{"formula": "Zr3HfO8", "sg": "Amm2", "xc": "DFT (PBEsol)", "mean electron effective mass [electron masses]": 0.79}
{"formula": "Na₂Nb₄O₁₁", "sg": "C2/m", "xc": "PBE0", "computed band gap [eV]": 4.97, "experiment": "Na2Nb4O11 (C2/c): band gap = 3.6 eV (powder)"}
{"formula": "Ga₃PAs₂", "sg": "P3m1", "xc": "DFT (PBE)", "remark": "without LO-TO splitting", "highest zone-center phonon frequency [cm⁻¹]": 342}
{"formula": "TiTaWCo₉", "sg": "P3m1", "case": "under uniaxial strain of +2.4% in the [0001] direction, other dimensions fixed", "xc": "PET-OMat-S (machine-learned potential)", "energy relative to the unstrained cell [meV/atom]": 8.887, "uniaxial stress, positive in tension [GPa]": 9.656}
{"formula": "A15 Mo3Ga", "sg": "Pm-3n", "xc": "WC", "density of states within about 0.2 eV of the Fermi level [states/eV per atom]": 0.461}
{"formula": "ordered Ge₁.₅Si₁.₅N₄", "sg": "P-6", "case": "(0001) plane strained biaxially by +0.5%", "xc": "PET-OMat-S+D3(BJ) (machine-learned potential)", "volume [Å³ per atom]": 11.5}
{"formula": "Heusler TiCo2Mn", "sg": "Fm-3m", "case": "+3.6% shear strain between [110] and [001]", "xc": "DFT-LDA", "net magnetic moment [μB per atom]": 1.22}
{"formula": "ordered Cd₀.₂Zn₀.₈S₀.₈Se₀.₂", "sg": "R3m", "xc": "DFT (PBE)", "hole mass (harmonic mean over directions) [m_e]": 0.411}
{"formula": "PbSi3C4", "sg": "P3m1", "case": "+1.5% uniaxial strain along [11-20]", "xc": "DFT (PBE)", "remark": "without LO-TO splitting", "highest zone-center phonon frequency [cm⁻¹]": 873}
{"formula": "ordered Al₀.₅Ga₀.₅N", "sg": "P3m1", "xc": "DFT-LDA", "density [g/cm³]": 4.842, "mean distance to the nearest neighbour [Å]": 1.896, "lattice constant a [Å]": 3.124, "lattice constant c [Å]": 5.061, "mean distance from the Al site to its 4 nearest neighbours [Å]": 1.891}
{"formula": "14H-SiC", "case": "+1.6% uniaxial strain parallel to [11-20]", "xc": "PBE+D3", "computed smallest direct gap [eV]": 2.937, "experiment": "unstrained SiC (3C, F-43m): smallest direct gap = 6.0 eV (298 K)"}
{"formula": "In₂PBi", "sg": "P3m1", "xc": "MACE-MPA-0 (machine-learned potential)", "formation energy [eV per atom]": -0.04}
{"formula": "ordered SrHf₀.₅Zr₀.₅O₃", "sg": "Pmm2", "case": "under an applied pressure of 6 GPa", "xc": "optB88-vdW", "remark": "doubtful", "computed band gap [eV]": 3.47}
{"formula": "SiO2", "sg": "P6322", "case": "+2.4% biaxial strain in the (0001) plane", "xc": "DFT (PBE)", "mean electron effective mass [electron masses]": 0.57, "experiment": "SiO2 (amorphous): electron mass = 0.5 m_e (film, tunnelling effective mass, thermally grown thin oxide, Fowler-Nordheim tunnelling)"}
{"formula": "CdHgZnS₃", "sg": "P3m1", "xc": "DFT (PBEsol)", "elastic constant C13 [GPa]": 46.87, "elastic constant C33 [GPa]": 112.5, "elastic constant C44 [GPa]": 17.64, "Poisson's ratio (Hill average)": 0.361, "longitudinal speed of sound in a polycrystal [km/s]": 4.005, "transverse speed of sound in a polycrystal [km/s]": 1.869}
{"formula": "Co2FeGa", "sg": "Fm-3m", "xc": "MACE-MPA-0 (machine-learned potential)", "volume [Å³ per atom]": 11.8, "experiment": "volume = 11.80 Å³/atom (diffraction)"}
{"formula": "ordered Ga₀.₂₅Al₀.₇₅N", "sg": "P-4m2", "case": "(110) plane strained biaxially by -2.4%", "xc": "TASK", "computed band gap [eV]": 4.38, "experiment": "Ga0.25Al0.75N (alloy, wurtzite, P63mc): band gap = 5.25 eV (film, 300 K, deep-UV photoluminescence)"}
{"formula": "MgInP₂C₂", "sg": "Pmm2", "xc": "DFT (PBEsol)", "formation energy [eV per atom]": 0.35}
{"formula": "GeSSe", "sg": "P6₃mc", "xc": "PET-OMat-S+D3(BJ) (machine-learned potential)", "lowest optical phonon at the zone centre (negative if imaginary) [cm⁻¹]": 28.89}
{"formula": "rock-salt ZrN", "case": "+2% uniaxial strain parallel to [110]", "xc": "PW91", "density of states within about 0.2 eV of the Fermi level [states/eV per atom]": 0.336, "mean Fermi velocity [10⁵ m/s]": 10.01, "energy relative to the unstrained cell [meV/atom]": 4.471, "uniaxial stress, positive in tension [GPa]": 6.303}
{"formula": "open-framework Si (Si24)", "sg": "Cmcm", "xc": "DFT-LDA", "lowest optical phonon at the zone centre (negative if imaginary) [cm⁻¹]": 55.18}
{"formula": "CuHFCl", "sg": "R3m", "xc": "PBE+D3(BJ)", "lattice constant a [Å]": 3.853, "density [g/cm³]": 2.834, "mean distance to the nearest neighbour [Å]": 1.550, "shortest distance from H to its first shell of neighbours [Å]": 0.956, "longest distance from H to its first shell of neighbours [Å]": 0.956}
{"formula": "PbSnPBi", "sg": "R3m", "case": "under an applied pressure of 1 GPa", "xc": "DFT (PBE)", "change in volume [%]": -3.622}
{"formula": "NbTaSi2", "sg": "Cmmm", "xc": "DFT (PBE)", "mean Fermi velocity [10⁵ m/s]": 7.363}
{"formula": "ZrSnSe4", "sg": "Cmmm", "case": "at 4.5 GPa", "xc": "rev-vdW-DF2", "volume [Å³ per atom]": 26.0}
{"formula": "δ-TiCu", "case": "under uniaxial strain of +3.6% in the [100] direction, other dimensions fixed", "xc": "r2SCAN meta-GGA", "remark": "without LO-TO splitting", "highest zone-center phonon frequency [cm⁻¹]": 221}
{"formula": "Ga6N5As", "sg": "P3m1", "xc": "GFN1-xTB (tight binding)", "remark": "without LO-TO splitting", "highest zone-center phonon frequency [cm⁻¹]": 475}
{"formula": "SnPtS₄", "sg": "P2/m", "case": "(100) plane strained biaxially by -1%", "xc": "DFT-LDA", "computed band gap [eV]": 0.70}
{"formula": "KSr₂AsCl₂", "sg": "P-6m2", "xc": "HSE06 hybrid DFT", "computed smallest direct gap [eV]": 1.208}
{"formula": "Ni4GeSi3", "sg": "R3", "case": "-3% biaxial strain in the (0001) plane, other dimensions held", "xc": "DFT (PBE)", "density of states within about 0.2 eV of the Fermi level [states/eV per atom]": 0.357, "energy relative to the unstrained cell [meV/atom]": 28.39, "mean in-plane stress, positive in tension [GPa]": -13.40}
{"formula": "ordered Cd₀.₅Zn₀.₅S₀.₇₅Se₀.₂₅", "sg": "P3m1", "xc": "Stillinger-Weber (force field)", "remark": "without LO-TO splitting", "highest zone-center phonon frequency [cm⁻¹]": 430}
{"formula": "Ta₂O₅", "sg": "Pmmn", "case": "(100) plane strained biaxially by +1%", "xc": "DFT (PBE)", "longest distance from O to its first shell of neighbours [Å]": 2.248, "strain normal to the (100) plane [%]": -0.756}